Computed values

According to r2SCAN+SOC, rhombohedral Ga7P2As4Sb (R3m, no. 160) has a volume of 22.8 Å³ per atom. According to r2SCAN+rVV10, rhombohedral SnGeSeTe (R3m, no. 160) (+3% [0001] uniaxial strain) has a volume of 27.8 Å³ per atom. At the r²SCAN level, Ru3Al2B2 (Cmmm) shows a volume of 11.1 Å³ per atom. At the SevenNet-l3i5 (machine-learned potential) level, tetragonal SnBa6SiO2 (P4/mmm, no. 123) shows a volume of 32.8 Å³ per atom. At the r²SCAN level, orthorhombic B4AlP3Sb2 (Imm2, no. 44) shows a volume of 15.7 Å³ per atom. At the MACE-MPA-0 (machine-learned potential) level, trigonal CsGeO6Br (P312, no. 149) shows a volume of 16.8 Å³ per atom. At the PBEsol level, orthorhombic NiPdSrSi5 (Imm2, no. 44) shows a volume of 16.3 Å³ per atom. According to r2SCAN+SOC, antiperovskite Ba3SnO (Pm-3m) (at 4 GPa) has a volume of 30.1 Å³ per atom. As measured, Ba3SnO (Pm-3m) at ambient pressure has a volume of 32.34 Å³/atom (diffraction).